vanadium pentoxide (V2O5) (Pmmn, orthorhombic) was studied in PBE0, where its calculated least direct gap equals 4.83 eV and its density equals 3.13 g/cm³. Measurements on it find a smallest direct gap of 2.3 eV (powder, diffuse reflectance) and a density of 3.34 g/cm³. K2Zn3O4 (C2/c, monoclinic) was studied in r²SCAN, where its calculated least direct gap equals 1.99 eV.